r2SCAN run on AgPd₃S₄ (Pm3̄n, #223), (100) surface finished: γ_surf = 0.29 J m-2
r2SCAN+rVV10 run on CdZn₄S₅ (P3m1, #156) finished: cell volume per atom = 20.4 Å^3/atom
r2SCAN+rVV10 run on CuScSnS3 (Pnma) finished: volumetric mass density = 4.65 g/cm^3, energy above the convex hull of competing phases = 43 meV atom⁻¹, atomisation energy per atom = 4.64 eV/atom
PBEsol run on Cr₅Si (P3̄m1, #164), (101̄2) surface, non-spin-polarized finished: work function Φ = 4.24 eV
r2SCAN run on Nb₃Al₂O (P4₁32, #213) finished: heat of formation = -0.96 eV/atom
r2SCAN run on Ti₂GaC MAX phase (P6₃/mmc, #194), interstitial helium atom (Heᵢ) finished: binding energy for single-He insertion = -2.33 eV, relaxation volume Ω_rel of an interstitial helium atom = 5.5 Å^3, Δμ_tot of the cell upon incorporation of a single He atom = 0.00 μB
a hybrid's calculation of manganese's light (HSE06 ΔSCF on r2SCAN+U's structure, scaled to measurement) run on wurtsalt ZnZrN₂ finished: luminescence energy of divalent manganese = 1.829 eV
r2SCAN+rVV10 run on Bi₂AsTe (R3̄m, #166) finished: modulus of rigidity (G) = 16 GPa, Young's modulus = 44 GPa
r2SCAN run on Mn₆FeSnN₂ (P4/mmm, #123) finished: net magnetization = 1.73 μ_B/atom
GW (G0W0 from r2SCAN) run on Pb₂TeS (R3̄m, #166), start: r²SCAN finished: computed band gap Eg = 1.08 eV
r2SCAN run on BaPd₅ (P6/mmm, #191) finished: cell volume per atom = 19.4 Å^3/atom
HSE06 run on kesterite AgCuZnSnSe₄ finished: computed direct band gap = 0.78 eV, computed band gap with SOC = 0.70 eV; vs experiment: AgCuZnSnSe4 (alloy, I-4): band gap 1.12 eV (film)
r2SCAN run on Ca₅Au₄ (P2₁/c, #14) finished: net magnetization = 0.00 μ_B/atom
r2SCAN run on TaNi₂ (I4/mmm, #139), (001) surface, non-spin-polarized finished: γ_surf = 2.71 J m-2
r2SCAN+rVV10 run on MnCr₂S₄ (manganese thiochromite) (C2/m, #12) finished: volumetric mass density = 3.97 g/cm^3, energy above the convex hull of competing phases = 24 meV atom⁻¹, atomisation energy per atom = 4.41 eV/atom
a hydrogen-like model (on r2SCAN+rVV10's band mass) run on Bi₂Se₃ (dibismuth triselenide) (C2/m, #12), interstitial hydrogen atom (Hᵢ) (remark: a hydrogen-like estimate) finished: DD-RSH-CAM donor ionization energy = 0.00 eV, distance of the deepest charge transition level from the closer band edge, calculated with DD-RSH-CAM = 0.00 eV